{"formula": "Re4CoIr", "sg": "Amm2", "xc": "DFT-r2SCAN", "volume [Å³/atom]": 13.9}
{"formula": "semi-Heusler copper manganese antimonide", "xc": "DFT-r2SCAN", "volume [Å³/atom]": 18.8}
{"formula": "UPt2GaSi (uranium platinum gallium silicide)", "sg": "P4/nmm, tetragonal", "xc": "DFT-r2SCAN", "volume [Å³/atom]": 18.0}
{"formula": "Cs2Mg3Sn3O10 (cesium magnesium tin oxide)", "sg": "C2/m, monoclinic", "xc": "DFT-r2SCAN", "volume [Å³/atom]": 15.2}
{"formula": "CeU2O6 (cerium uranium oxide)", "sg": "P-3m1, trigonal", "xc": "r²SCAN+U", "volume [Å³/atom]": 13.6}
{"formula": "K4Nb3O8F2", "sg": "Cmmm, orthorhombic", "case": "no spin", "xc": "DFT-r2SCAN", "volume [Å³/atom]": 13.9}
{"formula": "strontium thorate (SrThO3)", "sg": "Pnma, orthorhombic", "xc": "DFT-r2SCAN", "volume [Å³/atom]": 17.0}
{"formula": "NaMoF6 (sodium molybdenum fluoride)", "sg": "Fm-3m, cubic", "xc": "DFT-r2SCAN", "volume [Å³/atom]": 18.0, "experiment": "volume 17.19 Å³/atom (diffraction)"}